First-principles data

At the GGA-PBEsol level, Zr2OS in P63/mmc shows a bulk modulus of 184 GPa. At the PET-OMat-S (machine-learned potential) level, YGaSe2 in R-3m shows an E_f of -1.3 eV atom⁻¹. According to rev-vdW-DF2, 1T-PdSe2 in P-3m1 (at 5 GPa) has a cell volume per atom of 19 Å^3/atom. As measured, PdSe2 (Pbca) at ambient pressure has a volume of 21.20 Å³/atom (diffraction). According to AM05, Mg6ZnSe3Te4 in R3m has an E_f of -0.9 eV atom⁻¹. According to HISS, Ba5SrB2P2O6 in P-6m2 (remark: doubtful: it includes the strain energy of another functional's geometry) has an energy relative to the composition-weighted average of Sr3BPO3 and Ba3BPO3 in their P63/mmc forms of 0.262 meV/atom. According to PBE0-1/3, KNa2CdH5 in Immm (with the lattice vectors of KNa2MgH5) has a calculated minimum direct band gap of 4.330 eV. At the r²SCAN level, NbIr3 in R-3m shows an elastic modulus C33 of 695.1 GPa, an elastic modulus C44 of 204.3 GPa, a maximum zone-centre phonon frequency ω_max of the modelled cell of 218.6 cm^-1, an isotropic Poisson ratio (VRH) of 0.230, a longitudinal wave velocity of the polycrystalline aggregate of 5.855 km/s and an aggregate shear-wave velocity V_S of 3.466 km/s. At the DFT-LDA level, AuPt in Pmmn shows an electronic density of states near the Fermi level (within about 0.2 eV) of 0.977 states/eV per atom and an average v_F of 3.630 10⁵ m/s. According to GGA-PBEsol, LaTiNO2 in I212121 has a min. optical phonon freq. at Γ (imag. as negative) of 61.11 cm^-1, a one-third of the trace of the high-frequency dielectric tensor of 8.754 and an isotropically averaged refractive index n(λ → ∞) of 2.959. At the MACE-MPA-0 (machine-learned potential) level, YCuAl5 in P4/mmm shows an arithmetic mean of the Voigt and Reuss shear moduli of 57.86 GPa, a Hill Young's modulus E_H of 139.9 GPa, an elastic modulus C11 of 156.9 GPa, an elastic modulus C12 of 32.60 GPa, an elastic modulus C13 of 43.67 GPa and an elastic modulus C33 of 169.6 GPa. According to TASK, BeMgCd2Te4 in P-42m (+1.6% biaxial strain in the (001) plane) has a calculated bandgap of 2.8 eV. At the GAM level, ordered Ge0.5Si0.5O2 in Cmmm ((001)-plane biaxial strain: +1%) shows an energy difference ΔE with respect to the unstrained lattice of 1.508 meV/atom and a mean in-plane normal stress in the tension-positive convention of 3.094 GPa. According to MACE-MPA-0 (machine-learned potential), Nb3Co in Fm-3m has an E_f of 0.0 eV atom⁻¹. According to PET-OMat-S (machine-learned potential), NbRhAu in I4mm (remark: doubtful: the cell is unstable against strain in DFT) has an arithmetic mean of the Voigt and Reuss shear moduli of 47.27 GPa, a Hill Young's modulus E_H of 130.6 GPa, an elastic modulus C11 of 226.2 GPa, an elastic modulus C12 of 215.1 GPa, an elastic modulus C13 of 126.2 GPa and an elastic modulus C33 of 263.8 GPa. At the r²SCAN level, CsNaMoCl6 in P312 shows an E_f of -1.6 eV atom⁻¹. According to MACE-MPA-0+D3(BJ) (machine-learned potential), HfSn2S6 in R-3 has a bulk modulus of 45 GPa.